Computed values

Calculations on Ti2GeO6 (C222) with HSE03 yield a computed bandgap energy of 5.13 eV.
Calculations on a neutral H interstitial in Mg14MoGa (Amm2) (32-atom cell, from the pure elements) with LDA (remark: doubtful: it includes the strain energy of another functional's geometry) yield a defect formation energy of -0.54 eV.
With PBE, we obtain for ScInN2 (R-3m) a formation energy from the elements of -0.77 eV atom⁻¹.
Calculations on a neutral Al vacancy in AlInO3 (R3c) (40-atom cell) with PBE yield a net spin magnetic moment per cell of 3 μB and a maximum site-projected spin moment of 0.315 μB.
With PBE+D3, we obtain for the (11-20) facet of Al2PAs (R3m) (17.7 Å thick layer) (remark: doubtful: it includes the strain energy of another functional's geometry) a surface energy γ of 1.00 J m⁻².
Calculations on neutral antisite Hf on the Zr sublattice in HZO (Pc) (24-atom supercell, referenced to the pure elements) with MACE-MPA-0 (machine-learned potential) yield a defect formation energy of -0.61 eV.
Calculations on Ti at the Sn position (next to 2 S and 4 Se) in SnSSe (C2) (1 of 8 replaced) with r²SCAN yield a lattice parameter a of 12.97 Å, a b-axis lattice constant of 7.530 Å, a lattice parameter c of 7.486 Å, an average bond length at the dopant site (6 nearest neighbors) of 2.572 Å and a relative variation of the volume per atom of -1.669 %.
Calculations on the (001) surface of C49 TiSi2 (Cmcm) (5.3 Å film) with r²SCAN (remark: doubtful: it includes the strain energy of another functional's geometry) yield a surface energy γ of 1.77 J m⁻².
With PBEsol, we obtain for Si3C2Ge (Imm2) a density of states N(E) averaged over approximately E_F ± 0.2 eV of 0.131 states/eV per atom.
Calculations on the (11-20) facet of CoNiSi4 (R-3m) (3.8 Å thick layer) with PBEsol yield a workfunction of 4.73 eV.
With WC, we obtain for the (001) surface of ZnSeO4 (P2/c) (4.8 Å film) (remark: doubtful: the cells may differ in a second way, such as a distortion that only some of them made, so their differences needn't come from the stated change) an electron affinity χ of 5.37 eV.
Calculations on Sb substituting for Sn (5-fold site) in LaCu2Sn2 (P4/nmm) (12.5% Sb) with r²SCAN yield a density of states N(E) averaged over approximately E_F ± 0.4 eV of 0.303 states/eV per atom.
With SCAN, we obtain for the (0001) facet of beta-germanium(IV) nitride (P63/m) (7.8 Å thick layer) (remark: doubtful: it includes the strain energy of another functional's geometry) a surface energy γ of 2.26 J m⁻².
With PET-OMAD-S (machine-learned potential), we obtain for Li4I3Cl (Pm-3m) an arithmetic mean of the Voigt and Reuss shear moduli of 15.73 GPa, a Hill-averaged Young's modulus of 39.07 GPa, a highest Γ-point phonon frequency of the simulation cell of 243.9 1/cm, a Poisson's ratio (Voigt–Reuss–Hill average) of 0.242, a longitudinal sound velocity v_l (polycrystalline) of 3.448 km/s and a transverse sound velocity v_t of the polycrystalline aggregate of 2.011 km/s.
Calculations on the (111) facet of L12 MgAg3 (7.1 Å thick layer) with LDA (remark: doubtful: it includes the strain energy of another functional's geometry) yield a surface energy γ of 1.13 J m⁻².
With PBE, we obtain for Al2InB3N6 (Cm) (remark: doubtful: it includes the strain energy of another functional's geometry) a formation energy from the elements of -0.69 eV atom⁻¹.
With HSE06@PBE, we obtain for a film with its surfaces parallel to the (110) planes of aluminum antimonide (film thickness ~9 Å) a computed minimum direct energy gap of 1.896 eV.
Calculations on Ga2AlInSb4 (Pm) with LDA yield a V/N of 29.3 Å^3/atom.
Calculations on PdNiSi (P-62m) with r²SCAN yield a lattice parameter a of 6.079 Å, a lattice parameter c of 3.503 Å, a mass density of 8.585 g cm⁻³, an average nearest-neighbor distance of 2.356 Å and a mean bond length at the Pd site for 11-fold coordination of 2.651 Å.
Calculations on the (11-20) surface of theta-TaN (P-6m2) (7.3 Å film) with PW91 (remark: doubtful: it includes the strain energy of another functional's geometry) yield a surface energy γ of 3.08 J m⁻².
Measurements on Au (Fm-3m) find a shear modulus of 27.5 GPa, a Young's modulus of 78 GPa (293 K), a C11 of 186 GPa (single crystal, 298 K, adiabatic), a C12 of 157 GPa (single crystal, 298 K, adiabatic), a C44 of 40 GPa (single crystal) and a Poisson's ratio of 0.42 (fcc, as drawn). Calculations on Au (Fm-3m) with PET-OMat-S (machine-learned potential) yield an arithmetic mean of the Voigt and Reuss shear moduli of 2.76 GPa, a Hill-averaged Young's modulus of 8.22 GPa, an elastic stiffness c11 of 132.7 GPa, an elastic stiffness c12 of 130.8 GPa, an elastic stiffness c44 of 5.35 GPa and a Poisson's ratio (Voigt–Reuss–Hill average) of 0.490.
With PET-OMat-S (machine-learned potential), we obtain for the (001) facet of galena (lead(II) sulfide) (9.0 Å thick layer) a surface energy γ of 0.24 J m⁻².
Experiment gives CdTe (F-43m) an ionisation energy of 5.78 eV. Calculations on the (10-10) surface of wurtzite CdTe (P63mc) (4.0 Å film) with PBEsol yield an ionization potential (IP) of 5.34 eV.
Calculations on the (100) surface of Ti2SeS (Imm2) (9.9 Å film) with r²SCAN (remark: doubtful: it includes the strain energy of another functional's geometry) yield a surface energy γ of 1.50 J m⁻².
With r²SCAN, we obtain for a sheet of MoSTe a CBM effective mass of 0.61 m_e.
Measurements on MgZnO2 (alloy, P63mc) find a band gap of 4.5 eV (film). Calculations on Al substituting for Zn in MgZnO2 (R-3m) (1 in 8) with LDA yield a computed widest gap in the density of states around E_F of 2.056 eV and a computed energy gap between occupied and unoccupied states of 0.000 eV.
Calculations on Ta2Mo2O11 (R-3m) with PBE+D3(BJ) yield a computed bandgap energy of 2.67 eV.
Calculations on neutral Li at an interstitial site in Hf2S2SeTe (P3m1) (24 atoms per supercell) with LDA yield a density of states N(E) averaged over approximately E_F ± 0.4 eV of 0.299 states/eV per atom.
Calculations on the (0001) surface of TaNb2Ru9 (P-3m1) (20.0 Å film) with PBEsol yield an average nearest-neighbor distance of 2.668 Å, a film thickness t from the outermost nuclear positions of 17.67 Å and a shortest nearest-neighbor distance of 2.596 Å.
Calculations on a (110) film of InSb (about 11 Å thick, with As for the outermost Sb) with r²SCAN yield an ionization potential (IP) of 4.83 eV.
Calculations on a sheet of BiSbTe3 (R3m) (2 layers) with PBE+D3(BJ) yield an energy of cleavage of 0.47 J m⁻².
Calculations on BaO2 (Pnma) with r²SCAN yield a lattice parameter a of 8.601 Å, a b-axis lattice constant of 5.367 Å and a lattice parameter c of 4.331 Å.